With DFT (PBEsol), we obtain for tetragonal CrPdO4 (space group I41md, no. 109) a volume of 9.9 Å³ per atom. With r2SCAN meta-GGA, we obtain for tetragonal Ni4Sc5Mg (space group P4/mmm, no. 123) a volume of 17.2 Å³ per atom. With r2SCAN meta-GGA, we obtain for hexagonal RuPbO3 (space group P63mc, no. 186) a volume of 15.0 Å³ per atom. With r2SCAN meta-GGA, we obtain for monoclinic Ba2SiTe4 (space group P21/m, no. 11) a volume of 38.2 Å³ per atom. With DFT (PBEsol), we obtain for orthorhombic SnHgCu2Te4 (space group Fmm2, no. 42) a volume of 29.5 Å³ per atom. With r2SCAN meta-GGA, we obtain for Y3LuAs2SbBi (space group Pm) a volume of 27.1 Å³ per atom. Calculations on triclinic Ga2TeSe2 (space group P1, no. 1) with PET-OMat-S+D3(BJ) (machine-learned potential) yield a volume of 26.7 Å³ per atom. In experiments on Ga2TeSe2 (I41md), the volume is 28.26 Å³/atom (diffraction). With HSE06 hybrid DFT, we obtain for Cu3AgSb4S8 (space group Pm) a volume of 21.7 Å³ per atom. Calculations on tetragonal IrCoTi2As2 (space group P-4m2, no. 115) with DFT-LDA yield a volume of 15.2 Å³ per atom. Calculations on monoclinic Y6Mg2C (space group C2/m, no. 12) with DFT (PBEsol) yield a volume of 26.6 Å³ per atom. Calculations on rhombohedral AgSb2Te4 (space group R-3m, no. 166) with r²SCAN+D3(BJ) yield a volume of 29.8 Å³ per atom. With MACE-MPA-0 (machine-learned potential), we obtain for orthorhombic Ni6Ti2Hf3Mg (space group Immm, no. 71) a volume of 15.2 Å³ per atom. Calculations on tetragonal InLaOSe2 (space group P4/nmm, no. 129) with PBEsol+D3(BJ) yield a volume of 21.9 Å³ per atom. With PET-MAD-S 1.6 (machine-learned potential), we obtain for monoclinic AlB3PAs3 (space group Pm, no. 6) a volume of 15.3 Å³ per atom. Calculations on tetragonal AgCuNi2Ti8 (space group I4/mmm, no. 139) with MACE-MPA-0 (machine-learned potential) yield a volume of 15.6 Å³ per atom. With DFT (PBEsol), we obtain for tetragonal Ga2Co3 (space group P4/mmm, no. 123) a volume of 11.3 Å³ per atom. Calculations on orthorhombic TiWHf2O8 (space group Immm, no. 71) with SevenNet-l3i5 (machine-learned potential) yield a volume of 12.2 Å³ per atom. Calculations on Ac2Cd2AsPO2 (space group Imma) with r2SCAN meta-GGA yield a volume of 21.8 Å³ per atom. Calculations on orthorhombic PdHfSi (space group Pnma, no. 62) with HSE06 hybrid DFT yield a volume of 16.1 Å³ per atom. In experiments on it, the volume is 16.05 Å³/atom (diffraction). With r²SCAN+D3(BJ), we obtain for Sb2SSe2 (space group R-3m) a volume of 26.0 Å³ per atom. With r2SCAN meta-GGA, we obtain for tetragonal MgB2S4 (space group I4/m, no. 87) a volume of 17.5 Å³ per atom. Calculations on orthorhombic SnCa2Te3 (space group Immm, no. 71) with HSE06 hybrid DFT yield a volume of 32.6 Å³ per atom. With DFT (PBEsol), we obtain for MgPbSSe (space group C2/m) a volume of 22.9 Å³ per atom. Calculations on tetragonal PdFe2B2 (space group P4/mbm, no. 127) with SevenNet-l3i5 (machine-learned potential) yield a volume of 9.9 Å³ per atom. Calculations on Zr4NiAg (space group P4/mcc) with DFT (PBEsol) yield a volume of 19.2 Å³ per atom. Calculations on trigonal SrLi2O2 (space group P-3m1, no. 164) with rigid-ion Morse (force field) yield a volume of 11.7 Å³ per atom. Calculations on monoclinic GeTe (space group P21, no. 4) with DFT-LDA yield a volume of 28.9 Å³ per atom. As measured, GeTe (Fm-3m) has a volume of 27.27 Å³/atom (diffraction). Calculations on monoclinic NiMoB2 (space group P21/m, no. 11) with MACE-MPA-0 (machine-learned potential) yield a volume of 9.2 Å³ per atom. Calculations on tetragonal RhMo4V5 (space group P4/mmm, no. 123) with PET-OMAD-S (machine-learned potential) yield a volume of 13.9 Å³ per atom. Calculations on tetragonal Mo8Ta (space group I4/mmm, no. 139) with r2SCAN meta-GGA yield a volume of 15.9 Å³ per atom. Calculations on hexagonal AuLiC2 (space group P-6m2, no. 187) with r2SCAN meta-GGA yield a volume of 16.4 Å³ per atom. With DFT (PBEsol), we obtain for orthorhombic Al2InAs3 (space group Cmc21, no. 36) a volume of 24.4 Å³ per atom.